GGA-PBEsol gives InGa4As3Sb2 in Cm a lattice constant a of 13.88 angstrom, a b-axis lattice constant of 4.196 angstrom, a lattice parameter c of 10.26 angstrom, a calculated density of 5.500 g/cc, a mean nearest-neighbour distance of 2.513 angstrom and a β (conventional cell) of 119.4 °.
SevenNet-l3i5 (machine-learned potential) gives indium gallium aluminum oxide (InGa₂AlO₆) in Cm, #8 (-1.6% isotropic strain within the (001) plane) an E_strain of 4.088 meV/atom and an average in-plane normal stress (+ tensile, − compressive) of -3.381 GPa.
PBE0@PBE predicts that ordered Mg₀.₂₅Zn₀.₇₅O in P3m1, #156 (+2.4% equibiaxial strain in (112̄0), other strain components zero) has a calculated smallest valence-to-conduction band gap at the same k-point of 3.555 eV. Experimentally, Mg0.25Zn0.75O (alloy, P63mc) has a band gap of 3.83 eV (film, optical absorption).
GGA-PBEsol gives hafnium zirconium niobium oxide (HfZrNb₂O₈) in Pm, #6 ([001] axis strained uniaxially by +0.75%) a volume of 11 Å³ per atom.
PET-OMat-S (machine-learned potential) gives RuCo₂ intermetallic in P3̄m1, #164 (remark: not the ground state) a volume of 12 Å³ per atom.
GGA-PBEsol gives Mg₂SnGeO₆ in R3, #146 a calculated density of 5.378 g/cc, a mean nearest-neighbour distance of 1.955 angstrom, a lattice constant a of 5.134 angstrom, a lattice parameter c of 13.63 angstrom and a Mg-site bond length averaged over the 3 nearest neighbours of 2.030 angstrom.
GGA-PBEsol predicts that strontium hafnium iron oxide (Sr₂HfFeO₆) in Fm3̄m, #225 (-0.8% isotropic strain within the (001) plane) has a density of states within about 0.2 eV of the Fermi energy of 0.364 states/eV per atom, a DOS spin polarization near EF of -100 %, a highest spin moment of any atom of 1.650 Bohr magnetons, an E_strain of 2.193 meV/atom and an average in-plane normal stress (+ tensile, − compressive) of -3.481 GPa.
DFT-LDA predicts that lacunar spinel V₄GaS₈ in F4̄3m, #216 ([001] axis strained uniaxially by -1.2%) has a net magnetic moment μ of 0.4 μB/atom. In the lab, unstrained V4GaS8 (F-43m) shows a saturation moment per atom of 0.062 μB.
r²SCAN gives ordered Ti₀.₂₅Zr₀.₇₅O₂ in I4/mmm, #139 (under an applied pressure of 2 GPa) a lattice constant a of 5.010 angstrom, a lattice parameter c of 10.01 angstrom, a calculated density of 5.939 g/cc, a mean nearest-neighbour distance of 2.139 angstrom, a minimum first-shell coordination distance d_min of Ti of 2.124 angstrom and a largest Ti–ligand distance in the first coordination shell of 2.124 angstrom.
vdW-DF predicts that lead zirconium oxide (PbZrO₃) in Amm2, #38 (-3% equibiaxial strain in (001), other strain components zero) has an electron band mass of 0.35 m_e.
GGA-PBEsol gives BaSrF₂Cl₂ in Imma, #74 ([001] axis strained uniaxially by +1.5%) a calculated band-gap energy of 5.5 eV.
GGA-PBEsol gives HfZrTi₂Ge₄Si₄ in C2, #5 (uniaxial ε_[100] = +2.4%, ε⊥ = 0) a density of states within about 0.4 eV of the Fermi energy of 0.368 states/eV per atom, an E_strain of 9.130 meV/atom and a stress along the uniaxial loading direction (positive for tension) of 8.031 GPa.
HSE06@PBE predicts that InGaAsP in Cm, #8 (-3% isotropic strain within the (010) plane) has a calculated band-gap energy of 0.9 eV.
GGA-PBE predicts that indium copper oxide (InCuO) in Aem2, #39 has a density of states within about 0.4 eV of the Fermi energy of 0.199 states/eV per atom.
GGA-PBEsol gives BaNi₂P₂O₈ in R3̄, #148 (remark: doubtful) an electron band mass of 7.71 m_e.
GGA-PBEsol predicts that chromium niobium sulfide (CrNbS₄) in Cmmm, #65 (nonmagnetic calculation) has a lattice constant a of 8.126 angstrom, a b-axis lattice constant of 8.138 angstrom, a lattice parameter c of 3.192 angstrom, a calculated density of 4.298 g/cc and a mean nearest-neighbour distance of 2.290 angstrom.
PET-OMat-S (machine-learned potential) gives barium tin sulfide (BaSnS₂) in P2₁/c, #14 (+3% isotropic strain within the (010) plane) a volume of 32 Å³ per atom. In experiments on unstrained BaSnS2 (P21/c), the volume is 28.57 Å³/atom (diffraction).
GGA-PBEsol predicts that cadmium zinc sulfide (CdZn₅S₆) in R3m, #160 ([0001] axis strained uniaxially by +2%) has an electron band mass of 0.16 m_e.
GGA-PBEsol gives perovskite-type LaRh₃B (uniaxial ε_[001] = +2.25%, ε⊥ = 0) a density of states within about 0.2 eV of the Fermi energy of 0.736 states/eV per atom, an E_strain of 7.309 meV/atom and a stress along the uniaxial loading direction (positive for tension) of 6.658 GPa.
r2SCAN+rVV10 predicts that BAs in P63/mmc (remark: without LO-TO splitting) has a highest optical phonon frequency at Γ of 839 cm⁻¹. Experiment gives BAs (zinc blende, F-43m) a highest zone-centre phonon of 697.7 cm⁻¹ (single crystal, Raman spectroscopy).
GGA-PBE predicts that Cs4RhAuC4 in P-3m1 has a volume of 30 Å³ per atom.
optB88-vdW gives ScVMo₂ intermetallic in P2/m, #10 (+3% isotropic strain within the (010) plane) a density of states within about 0.2 eV of the Fermi energy of 1.012 states/eV per atom and an avg. Fermi velocity vF of 3.750 10⁵ m/s.
GFN1-xTB (tight binding) predicts that Ga4PAs3 in Amm2 has a volume of 24 Å³ per atom.
PET-OMat-S (machine-learned potential) gives CuAlAsCl in R3m a min. optical phonon freq. at Γ (imag. as negative) of -47.22 cm⁻¹.
PET-OMat-S (machine-learned potential) predicts that W₆PtAl intermetallic in Pm3̄, #200 has a min. optical phonon freq. at Γ (imag. as negative) of 88.66 cm⁻¹.
GGA-PBE predicts that SnSi9 in I-4 (remark: without LO-TO splitting) has a highest optical phonon frequency at Γ of 488 cm⁻¹.
GGA-PBE gives ordered Ge₀.₂₅Si₀.₇₅ in P4̄m2, #115 (+3% isotropic strain within the (100) plane) a min. optical phonon freq. at Γ (imag. as negative) of 129.9 cm⁻¹.
PET-MAD-S 1.6 (machine-learned potential) predicts that pre-perovskite PbTiO3 in I4/m has a volume of 15 Å³ per atom. When PbTiO3 (I4/m) is measured, the volume is 14.65 Å³/atom (293 K, diffraction).
GGA-PBE gives barium titanium oxide (BaTiO₃) in P4mm, #99 (lattice parameters set to PbTiO₃ values) a mean nearest-neighbour distance of 2.046 angstrom and a Ba-site bond length averaged over the 4 nearest neighbours of 2.739 angstrom.
GGA-PBEsol predicts that potassium lanthanum tin oxide (KLaSn₂O₆) in I4̄2m, #121 (-2.25% isotropic strain within the (001) plane) has an electron band mass of 0.33 m_e.
GFN1-xTB (tight binding) predicts that ordered W₀.₂₅Mo₀.₇₅S₂ in Imm2, #44 (-2.25% isotropic strain within the (010) plane) (remark: doubtful: it relaxed to a cell whose proportions differ from the given one's by over 8%) has an E_strain of 11.58 meV/atom and an average in-plane normal stress (+ tensile, − compressive) of -4.878 GPa.
GGA-PBE predicts that Au4PdIn2Sn in Pmm2 (remark: doubtful: it includes the strain energy of another functional's geometry) has a formation enthalpy of -0.1 eV atom⁻¹.